Nb6IrPt (space group Pm-3) by HSE06 -> near-Fermi-level density of states (DOS, window half-width ≈ 0.4 eV) 0.698 states/eV per atom, shear modulus (VRH average) 107.6 GPa, Young's modulus E in the Hill approximation 279.9 GPa, max. Γ phonon freq. (computed cell) 292.8 cm-1, energy relative to the composition-weighted average of Nb<sub>3</sub>Pt and Nb<sub>3</sub>Ir in their Pm-3n forms -3.141 meV/atom, Poisson's ratio (Voigt–Reuss–Hill average) 0.301
Rb2RuO2Cl4 (space group I4/mmm), on the lattice of Cs2RuO2Cl4 by DD-RSH-CAM -> computed band-gap energy 5.4 eV
IrCsTe<sub>2</sub> (space group R-3m, #166), under uniaxial strain of +2.25% in the [0001] direction by r²SCAN (remark: without LO-TO splitting) -> highest-frequency Γ mode without LO–TO splitting 172 cm-1
Mg6TaNbN6 (space group Amm2) by LDA+SOC -> max. Γ phonon freq. (computed cell) 855.4 cm-1, energy relative to the composition-weighted average of Mg<sub>3</sub>TaN<sub>3</sub> and Mg<sub>3</sub>NbN<sub>3</sub> in their Cmcm forms 0.057 meV/atom
TaBiCaBaO<sub>6</sub> (space group R3, #146) by MACE-MPA-0+D3(BJ) (machine-learned potential) -> average volume per atom 15 Å³/atom
ZrCdCu (space group P-6m2) by PBEsol -> formation energy per atom -0.1 eV atom⁻¹
CsRb2KH4 (space group P4/mmm) by PBEsol (remark: doubtful: the cell and its end members may not have kept one structure) -> energy relative to the composition-weighted average of Rb<sub>3</sub>KH<sub>4</sub> and Cs<sub>3</sub>KH<sub>4</sub> in their Pm-3m forms 7.802 meV/atom
Si2CN4 (space group Aea2), -2.4% uniaxial strain along [100] by PBEsol -> lowest zone-centre optic mode frequency (negative when imaginary) 93.45 cm-1
Al<sub>3</sub>Cu (space group P-3m1, #164) by PET-OMat-S (machine-learned potential) -> formation energy per atom 0.0 eV atom⁻¹
SnK<sub>2</sub>GeTe<sub>4</sub> (space group Fmm2, #42) by PBEsol -> average volume per atom 42 Å³/atom
CaK<sub>2</sub>H<sub>3</sub>F (space group Immm, #71), biaxial ε<sub>∥</sub> = -1%, (001) plane by PBEsol -> E(ε) − E(0) 1.061 meV/atom, mean in-plane normal stress in the tension-positive convention -0.751 GPa
Au<sub>2</sub>CuAsSe<sub>4</sub> (space group I-42m, #121) by TM -> near-Fermi-level density of states (DOS, window half-width ≈ 0.2 eV) 0.451 states/eV per atom
Au<sub>3</sub>ScY<sub>2</sub>O<sub>6</sub> (space group C2/m, #12) by vdW-DF2 (remark: doubtful: it includes the strain energy of another functional's geometry) -> formation energy per atom -2.5 eV atom⁻¹
Pd<sub>2</sub>La<sub>2</sub>Si (space group Immm, #71) by PBEsol (remark: doubtful: the average over energy may be far from the value at the Fermi level itself, and can even change the other way) -> near-Fermi-level density of states (DOS, window half-width ≈ 0.2 eV) 0.480 states/eV per atom
SnMgO<sub>2</sub> (space group I4mm, #107), biaxial ε<sub>∥</sub> = -0.5%, (100) plane by r2SCAN+D3(BJ) (remark: without LO-TO splitting) -> highest-frequency Γ mode without LO–TO splitting 593 cm-1
AlZnPdRh (space group P4mm, #99), under uniaxial strain of +3% in the [110] direction by PET-MAD-S 1.6 (machine-learned potential) -> E(ε) − E(0) 7.577 meV/atom, uniaxial stress (+ tensile, − compressive) 6.073 GPa
LaLuCu2O2Te2 (space group P4mm) by PBEsol -> formation energy per atom -1.8 eV atom⁻¹
Ga<sub>2</sub>TiHfSb<sub>2</sub> (space group Imma, #74) by r2SCAN+SOC -> near-Fermi-level density of states (DOS, window half-width ≈ 0.4 eV) 0.692 states/eV per atom, energy relative to the composition-weighted average of TiGaSb and HfGaSb in their P4/nmm forms 14.68 meV/atom
ZrSnNa<sub>2</sub>Se<sub>2</sub>S<sub>2</sub> (space group P2/m, #10) by BEEF-vdW -> average volume per atom 24 Å³/atom
4H-silver, under uniaxial strain of -2.4% in the [11-20] direction by r²SCAN (remark: doubtful) -> E(ε) − E(0) 3.544 meV/atom
Al<sub>2</sub>Ir<sub>2</sub>La (space group I4/mmm, #139) by PBEsol -> near-Fermi-level density of states (DOS, window half-width ≈ 0.2 eV) 0.510 states/eV per atom, shear modulus (VRH average) 55.54 GPa, Young's modulus E in the Hill approximation 145.2 GPa, C11 201.8 GPa, C12 104.4 GPa, C13 85.45 GPa
RhGeO<sub>4</sub> (space group Cmmm, #65), under uniaxial strain of +1% in the [010] direction by LDA (remark: without LO-TO splitting) -> highest-frequency Γ mode without LO–TO splitting 797 cm-1
CaF2-type nickel disilicide by TPSS -> average volume per atom 13 Å³/atom [measured: volume 13.17 Å³/atom (diffraction)]
In<sub>2</sub>AuAgSe<sub>4</sub> (space group I-4, #82) by PBEsol -> average volume per atom 27 Å³/atom
PdNiAuIn (space group Pmmm), -3% biaxial strain in the (001) plane, other dimensions held by r²SCAN (remark: doubtful) -> average Fermi velocity 4.628 10⁵ m/s
Ga<sub>2</sub>ZnCuSr (space group I-4m2, #119), lattice fixed to that of SrAuZnGa<sub>2</sub> by rVV10 -> near-Fermi-level density of states (DOS, window half-width ≈ 0.2 eV) 0.496 states/eV per atom
In<sub>4</sub>NAs<sub>2</sub>P (space group R3m, #160) by r²SCAN -> average volume per atom 24 Å³/atom
BeO (space group P42/mnm), +1.2% biaxial strain in the (001) plane by PBEsol on HSE06 bands+SOC -> electron mobility (directional average, 300 K) 425.1 cm² V⁻¹ s⁻¹, average electron mobility μ<sub>e</sub> parallel to the strain plane at room temperature 407.2 cm² V⁻¹ s⁻¹, μ<sub>e</sub> at room temperature (⊥ strained plane) 460.9 cm² V⁻¹ s⁻¹
SnTiS<sub>4</sub> (space group Cm, #8) by r2SCAN+D3(BJ) -> average volume per atom 21 Å³/atom
NaCd2InBr6 (space group R3) by r²SCAN -> average volume per atom 31 Å³/atom
Pd<sub>4</sub>Sc<sub>3</sub>Y (space group P4/mmm, #123) by AM05 (remark: doubtful: it includes the strain energy of another functional's geometry) -> formation energy per atom -0.8 eV atom⁻¹
Zn<sub>2</sub>Pt<sub>2</sub>LaSr (space group P-3m1, #164) by BEEF-vdW (remark: without LO-TO splitting) -> highest-frequency Γ mode without LO–TO splitting 167 cm-1